formula	space group	case	theory	remark	highest zone-center phonon [cm⁻¹]	observed
Pt-Au compound Pt3Au5	Cmmm, #65	-	EAM (force field)	doubtful: it relaxed to a cell whose proportions differ from the given one's by over 8%; without LO-TO splitting	136	-
CaB2S4	I4/m	-	PBEsol	without LO-TO splitting	787	-
titanium sulfide TiS2	-	sheet	r2SCAN	without LO-TO splitting	396	-
Mg4LaIn3	P4/mmm	-	PBEsol	without LO-TO splitting	244	-
Y-Tl compound Y3Tl	Pm-3m, #221	+0.75% biaxial strain in the (111) plane	PBEsol	without LO-TO splitting	172	-
gold silicide Au6Si	P4/mmm, #123	-	PET-OMat-S (machine-learned potential)	without LO-TO splitting	271	-
V-W-Fe compound V6WFe	Amm2, #38	-	HSE06	without LO-TO splitting	331	-
titanium manganese selenide Ti4MnSe8	C2/m, #12	-	PET-OMat-S (machine-learned potential)	without LO-TO splitting	306	-
nickel iron titanium oxide NiFe2TiO6	R3, #146	-	r2SCAN	doubtful; without LO-TO splitting	677	-
zirconium boride ZrB12	Fm-3m, #225	-	HSE06	without LO-TO splitting	1126	highest zone-centre phonon 1090 cm⁻¹ (single crystal, polarised Raman scattering)
Y2ScBN4	I-4m2, #119	-	PET-MAD-S 1.6 (machine-learned potential)	without LO-TO splitting	830	-
Ag-Pd-Ni-Ga compound AgPdNiGa	Pmmm, #47	-	PBEsol	doubtful: it relaxed to a cell whose proportions differ from the given one's by over 8%; without LO-TO splitting	235	-
zirconium titanium palladium silicide ZrTiPd2Si2	P-4m2, #115	-	SevenNet-l3i5 (machine-learned potential)	without LO-TO splitting	302	-
Cu-Au-In compound CuAu2In2	P-3m1, #164	-	PET-OMat-S (machine-learned potential)	without LO-TO splitting	155	-
cesium tin antimonide CsSnSb	P6_3mc, #186	-	optPBE-vdW	without LO-TO splitting	160	-
Pb3Zn2S5	I4/mmm	-	MACE-MPA-0 (machine-learned potential)	without LO-TO splitting	344	-
NbSi5C6	P-4m2, #115	-	PBEsol	without LO-TO splitting	868	-
Cd4HgS4Te	Imm2, #44	-	PET-OMAD-S (machine-learned potential)	without LO-TO splitting	271	-
RbHgCO3F	P-6m2, #187	-	SevenNet-0 (machine-learned potential)	without LO-TO splitting	1388	-
C50H56F4N4O2	P-1	-	rVV10	without LO-TO splitting	3152	-
MgCl2	-	sheet	HSE12s	without LO-TO splitting	402	-
Mo7Al	Fm-3m	-	EAM (force field)	without LO-TO splitting	242	-
zirconium aluminum germanide Zr5Al2Ge3	R-3m, #166	-	PET-OMat-S (machine-learned potential)	without LO-TO splitting	295	-
Co-Ni-Cu compound CoNiCu6	P4/mmm, #123	-	EAM (force field)	without LO-TO splitting	289	-